First-principles data

Task: estimate the BEEF-vdW result for V(O)⁰ in quadruple perovskite SrFe4Cu3O12 (space group Im-3) (supercell of 40 atoms).
Answer: electronic DOS in a window of about ±0.4 eV centered on the Fermi energy 0.499 states/eV per atom, spin polarisation near the Fermi level -20.69 %, net spin magnetic moment per cell 23.89 μB and largest atomic spin magnetic moment 3.038 μB

Task: estimate the DFT-HSE06 result for V(Ge)⁰ (site 8 of 8) in SnGe2 (space group Pmm2) (supercell of 24 atoms).
Answer: electronic DOS in a window of about ±0.4 eV centered on the Fermi energy 0.193 states/eV per atom

Q: What does DFT-PBEsol give for a two-dimensional crystal of ordered Ge0.4Si0.6C (space group Imm2) (thickness of 2 layers)?
A: The electronic DOS in a window of about ±0.2 eV centered on the Fermi energy is 0.149 states/eV per atom.

Task: estimate the DFT (LDA) result for rock-salt TaC(001) (film thickness 6.7 Å) (remark: doubtful: it includes the strain energy of another functional's geometry).
Answer: surface energy σ 2.0 J m⁻²
In experiments on TaC (phase not stated), the mean surface energy is 1.29 J/m² (1373 K).

Q: What does DFT-HSE06 give for Zn(Al) in Mg4Pt5Al (space group P4/mmm) (sublattice concentration 1/4)?
A: The electronic DOS in a window of about ±0.4 eV centered on the Fermi energy is 0.200 states/eV per atom.

Task: estimate the r²SCAN+SOC result for Hf(Nb) in Nb2IrRh (space group P4/mmm) (sublattice concentration 1/16) (remark: doubtful: it includes the strain energy of another functional's geometry).
Answer: energy of substitution -0.6 eV

Task: estimate the MS-B86bl result for Zr2NbTi3Ge2Si (space group Amm2) (remark: doubtful: it includes the strain energy of another functional's geometry).
Answer: formation enthalpy -0.8 eV/atom

Task: estimate the r²SCAN+SOC result for LaAu2GaSn(100) (space group P4/nmm) (film thickness 6.8 Å).
Answer: E_vac − E_F 4.0 eV

Q: What does MACE-MPA-0 (machine-learned potential) give for ordered BaScCuTe1.5Se1.5 (space group Cm)?
A: The formation enthalpy is -1.3 eV/atom.

Q: What does r²SCAN+D3(BJ) give for HfSe2 (space group R-3m) (remark: doubtful)?
A: The c lattice constant is 19.02 Å.

Task: estimate the DFT-PBEsol result for NiCu(001) (space group I41/amd) (film thickness 12.2 Å).
Answer: E_vac − E_F 5.0 eV

Q: What does DFT-PBEsol give for a neutral Li interstitial in Cs3Li2Br5 (space group Imm2) (30-atom cell) (remark: doubtful)?
A: The net spin magnetic moment per cell is 0.435 μB and the largest atomic spin magnetic moment is 0.028 μB.

Q: What does DFT-HSE06 give for Cs(i)⁰ in cubic Cs2NaFeCl6 (supercell of 30 atoms) (remark: doubtful: the run may have ended in a false, metastable or unconverged electronic or spin state)?
A: The calculated maximum bandgap in the neighbourhood of the Fermi energy is 1.819 eV and the calculated HOMO-LUMO gap is 0.000 eV.
In the lab, undoped Cs2NaFeCl6 (cubic ordered double perovskite, Fm-3m) shows a band gap of 2.48 eV (single crystal, 90 K, optical absorption).

Q: What does MGGAC give for the (10-10) surface of MgAu2Ga (space group P63/mmc) (3.8 Å film) (remark: doubtful)?
A: The electronic DOS in a window of about ±0.2 eV centered on the Fermi energy is 0.322 states/eV per atom.

Task: estimate the DFT-HSE06 result for the (100) surface of LaPd2GaGe (space group P4/nmm) (8.6 Å film).
Answer: calculated band gap 0.0 eV

Task: estimate the DFT-r2SCAN result for Sc5SeS5 (space group P-1).
Answer: atomic volume 20 Å3/atom

Q: What does DFT-PBEsol give for V(Sc)⁰ in Sc3ZnO (space group Pm-3m) (40 atoms per supercell, pure elements as reference)?
A: The ΔE_f is 2.0 eV.

Q: What does DFT-r2SCAN give for MgZrPdAg(110) (space group F-43m) (film thickness 9.3 Å)?
A: The surface energy σ is 1.3 J m⁻².

Task: estimate the r²SCAN+SOC result for Zn(Ga) (next to 4 Cu, 4 Ga and 2 Pd) in Pd2Cu3Ga8 (space group Cmmm) (sublattice concentration 1/16).
Answer: electronic DOS in a window of about ±0.4 eV centered on the Fermi energy 0.296 states/eV per atom

Q: What does PBEsol+DMFT give for Co substituting for Rh in Mn3Rh2Se8 (space group C2/m) (1 in 4) (remark: not the ground state)?
A: The long-time d-shell moment in the paramagnet (maximum over sites) is 4.393 μB and the largest instantaneous d-shell magnetic moment is 4.449 μB.

Task: estimate the vdW-DF result for a thin film exposing the (110) face of MoIr (roughly 10 Å in thickness, a {100} face of the cubic parent, outermost iridium substituted with copper).
Answer: electronic DOS in a window of about ±0.2 eV centered on the Fermi energy 0.989 states/eV per atom

Q: What does PET-OMat-S (machine-learned potential) give for ordered In0.2Al0.8P(100) (space group I-4) (film thickness 13.1 Å)?
A: The surface energy σ is 1.5 J m⁻².

Q: What does SG4 give for the (101) surface of LaAgF4 (space group P4/mmm) (6.6 Å film)?
A: The EA is 3.2 eV.

Q: What does HSEsol give for W2Co3Pt4(110) (space group C2/m) (film thickness 10.3 Å)?
A: The magnetic moment per atom is 0.5 Bohr magnetons per atom.